Simulation summary

## TiCu (space group #166)
LDA results
E_f: 0.1 eV atom⁻¹
measured: TiCu (P4/nmm): formation enthalpy = -19.2 kJ/mol (powder, high-temperature calorimetry)

## CuO (cupric oxide), nanosheet
LDA results
E_vac − E_F: 5.6 eV